Sc8C2N3 in C2/m, No. 12 | PBEsol | atomic volume: 14.7 Å^3/atom
Y3BiO4Se2 in Amm2, No. 38 | r2SCAN | atomic volume: 17.8 Å^3/atom
ordered Be2Hf0.25Zr0.75 in Fmmm, No. 69 | PBEsol | atomic volume: 13.2 Å^3/atom
NbAu2 in Cmmm, No. 65 | HSE12s | atomic volume: 17.1 Å^3/atom; vs experiment: NbAu2 (P6/mmm): volume = 16.69 Å³/atom (diffraction)